Computed values

PBEsol run on calcium hafnate (R3̄, rhombohedral) finished: mean atomic volume = 13.3 Å^3/atom
r2SCAN+rVV10+SOC run on Tl₃InP₂Sb₂ (C2, monoclinic) finished: mean atomic volume = 30.8 Å^3/atom
r2SCAN run on MgCd₃S₄ (P4̄3m, cubic), (001) biaxial strain, ε = -0.8% finished: mean atomic volume = 24.6 Å^3/atom
LDA run on SrLuCuS₃ (Cmcm, orthorhombic) finished: mean atomic volume = 19.6 Å^3/atom [observed: volume = 21.15 Å³/atom (298 K, diffraction)]
MS1 run on Pb₃ZnSTeSe₂ (Amm2, orthorhombic) finished: mean atomic volume = 30.1 Å^3/atom
r2SCAN+rVV10 run on Zr₃GaC (Pm3̄m, cubic) finished: mean atomic volume = 18.1 Å^3/atom
MACE-MPA-0 (machine-learned potential) run on Hg₃ZnSeTe₃ (Pm, monoclinic) finished: mean atomic volume = 33.6 Å^3/atom
r2SCAN run on Pb₃Sn₂S₄Se (R3m, rhombohedral), (0001) biaxial strain, ε = -0.8% finished: mean atomic volume = 26.1 Å^3/atom
r2SCAN run on Ag₃Cd₂BiO₆ (C2/m, monoclinic) finished: mean atomic volume = 15.7 Å^3/atom
PET-OMAD-S (machine-learned potential) run on RhPdZn2 (P4/mmm) finished: mean atomic volume = 13.3 Å^3/atom
LDA run on L12 HfPt₃ finished: mean atomic volume = 15.5 Å^3/atom [observed: HfPt3 (P63/mmc): volume = 15.83 Å³/atom (diffraction)]
Hartree-Fock run on In₃AlN₃P (Cm, monoclinic) finished: mean atomic volume = 16.3 Å^3/atom
LDA run on MoNi₂Si₃ (R3m, rhombohedral) finished: mean atomic volume = 13.3 Å^3/atom
LDA run on MgCdZn₂S₄ (P4̄2m, tetragonal) finished: mean atomic volume = 20.9 Å^3/atom
PBEsol run on CuLuSe₂ (P3m1, trigonal) finished: mean atomic volume = 24.9 Å^3/atom
HSE06 run on MgCdZn₃SSe₄ (Cm, monoclinic) finished: mean atomic volume = 24.2 Å^3/atom
vdW-DF-cx run on B2 ruthenium aluminide (Pm3̄m, cubic) finished: mean atomic volume = 13.4 Å^3/atom [observed: volume = 13.39 Å³/atom (diffraction)]
LDA run on SrBaCu₂As₂ (P3̄m1, trigonal) finished: mean atomic volume = 22.1 Å^3/atom
LDA run on Ga₄Al₃P₃Sb₄ (R3m, rhombohedral) finished: mean atomic volume = 24.4 Å^3/atom
r2SCAN+D3(BJ) run on titanium ditelluride (P6₃mc, hexagonal) finished: mean atomic volume = 27.5 Å^3/atom [observed: TiTe2 (P-3m1): volume = 26.76 Å³/atom (diffraction)]
PET-OMat-S (machine-learned potential) run on TiAuAl (Cmcm, orthorhombic) finished: mean atomic volume = 16.5 Å^3/atom
r2SCAN run on WPd₂ (Immm, orthorhombic) finished: mean atomic volume = 14.9 Å^3/atom
PET-MAD-S 1.6 (machine-learned potential) run on YScRuAg (P4mm, tetragonal) finished: mean atomic volume = 19.9 Å^3/atom
PET-OMAD-S (machine-learned potential) run on Pt₂AgAu₅ (I4/mmm, tetragonal), -1% [110] uniaxial strain finished: mean atomic volume = 16.3 Å^3/atom